With r²SCAN, we obtain for cubic Hf3Ga2N in P4132, cubic a B_0 of 161 GPa.

Calculations on cubic rubidium hexafluorogermanate with G0W0@r2SCAN (with r2SCAN's spin-orbit coupling added) yield a calculated min. direct gap (G0W0, incl. SOC) of 11.48 eV and a calculated difference between the direct and fundamental band gaps (G0W0+SOC) of 0.00 eV.

With r2SCAN with independent particles and HSE06's gap, at long wavelengths, we obtain for tetragonal CaBe2N2 in I4/mcm, tetragonal (gap: HSE06, wavelength: 589, thickness: 500) an index of refraction n(λ → ∞) at the independent-particle level of 2.11 and a long-wavelength birefringence in the independent-particle approximation of 0.065.

With r²SCAN, we obtain for TiGeO4 in Cmmm (gap: own, wavelength: 589, thickness: 500) a calculated optical absorption edge minus bandgap of 0.71 eV, a calculated Kane energy parameter of the lowest vertical band-to-band transition of 0.00 eV, a refractive index n (λ = 589 nm) of 2.31 and a double refraction for 589 nm light of 0.172.

With r²SCAN, we obtain for triclinic magnesium molybdate in P-1, triclinic (no spin) a calculated minimum direct energy gap of 3.02 eV. As measured, MgMoO4 (C2/m) has an optical gap of 4.97 eV (the energy at which the edge's Urbach tails converge, from 100 to 500 K, by optical absorption, on a single crystal).

With r²SCAN, we obtain for tetragonal Ni8Si in I4/mmm, tetragonal an absolute ratio of negative- to positive-Grüneisen mode contributions to thermal expansion at 300 K, calculated with r²SCAN of 0.00 % and a mean linear thermal expansion coefficient at 300 K within the full quasi-harmonic approximation (r2SCAN) of 11.9 ppm/°C.

With HSE, we obtain for tetragonal Ga4GeSb2Te in I-42m, tetragonal a calculated minimum direct energy gap of 0.83 eV.

Calculations on a (130) slab of orthorhombic Mo3B in Cmcm, orthorhombic with r²SCAN yield an E_surf of 2.99 J m-2.

Calculations on a (105) slab of tetragonal Fe3Co7 in P4/mmm, tetragonal with r2SCAN+rVV10 yield an E_surf of 2.94 J m-2.

Calculations on tetragonal Pd4Pt4Sn in I4/mmm, tetragonal with r2SCAN+rVV10 yield a formation enthalpy of -0.25 eV/atom.

Calculations on MgZn4O5 in Cmc21 with r²SCAN yield a max. k_t² of 9.8 %, a maximum longitudinal piezoelectric coefficient d_33 of 12.8 pC/N, a highest longitudinal piezoelectric stress constant of 1.32 C/m2, a maximum e31,f of 1.33 C/m2, a maximum piezoelectric voltage constant g_33 of 124.6 mV m/N and a maximum energy harvesting figure of merit e31,f²/ε of 20.6 GPa.

Calculations on orthorhombic tungsten monoboride with phonons alone in r2SCAN, at 300 K yield a r2SCAN electron mean free path at 300 K of 6.2 nm.

With r²SCAN, we obtain for Nb3W2Mo4 in P-3m1 a magnetization M of 0.00 μB/atom.

Calculations on the (010) surface of AgCd3InS5 in P1 with r²SCAN yield an E_surf of 0.39 J m-2.

Calculations on orthorhombic cadmium sulfate in Cmcm, orthorhombic with HSE yield a magnetization M of 0.00 μB/atom.

With r²SCAN, we obtain for the (10-1) surface of LiSb3O8 in P21/c an E_surf of 1.37 J m-2.

With r2SCAN, intrinsic part, bands filled at 300 K, we obtain for cubic V2WMo in Fm-3m, cubic a r2SCAN spin Hall conductivity with spin polarization parallel to the spin current of 0 ħ/e S/cm and a spin Hall conductivity (r2SCAN) of -426 ħ/e S/cm.

With derived from AMSET without the carriers' screening of phonons (r2SCAN's bands fitted to HSE06's, with spin-orbit coupling), and from the phonons' Boltzmann equation (r2SCAN+rVV10), we obtain for tetragonal Ag3CuIn4Te8 in P-4, tetragonal a maximum n-type thermoelectric figure of merit at 300 K using the computed κ_L of 0.095.

With r²SCAN, we obtain for tetragonal Sc3Pt4Zn in P4/mmm, tetragonal a formation enthalpy of -1.16 eV/atom.

Calculations on Sc3ZnGa3 in C2/m with r²SCAN yield a magnetization M of 0.09 μB/atom.

With r2SCAN+rVV10, we obtain for a (14-50) slab of rhombohedral thallium hexafluoroarsenate in R-3, rhombohedral an E_surf of 0.23 J m-2.

Calculations on rhombohedral BiFeO3 in R3c with r2SCAN+U, with HSE06's ε∞ yield a maximum phonon frequency ω_max at Γ (with NAC) of 654 cm⁻¹ and a highest principal index of refraction of 2.56.

Calculations on tetragonal Ba5Bi3O in I4/mcm, tetragonal with r²SCAN yield a max. atomic moment of 0.22 μ_B, a magnetisation μ_0M of 0.00 T and an energetic preference for ferromagnetism over the lowest-lying alternative ordering of -6 meV per magnetic atom.

With HSE, we obtain for monoclinic Sc2GeO5 in C2/c, monoclinic a calculated minimum direct energy gap of 6.21 eV.